When Si substituting for Ge in Y2Rh3Ge (R-3m) (1 in 4) is calculated with BEEF-vdW, the DOS near E_F (about ±0.4 eV) is 0.527 states/eV per atom.

We ran vdW-DF3-opt1 on the neutral point defect V_Ba (site 2 of 2) in Ba3BiO9Sc2 (P-3m1, #164) (30-atom host supercell, chemical potentials taken from the elemental phases) (remark: doubtful: it includes the strain energy of another functional's geometry) and found that its ΔE_f is 9.8 eV.

We ran HSEsol on Rh2O3(II)-type gallium sesquioxide and found that its calculated minimum direct energy gap is 4.416 eV. When Ga2O3 (β, monoclinic, C2/m) is measured, the smallest direct gap is 4.76 eV.

When 2H-WSe2 (P63/mmc) is calculated with GFN1-xTB (tight binding), the hole effective mass m_h* harmonically averaged over directions is 1.083 mₑ. Measurements on WSe2 (1H monolayer, P63/mmc) find a hole mass of 0.42 m_e (monolayer, doped, scanning SET compressibility).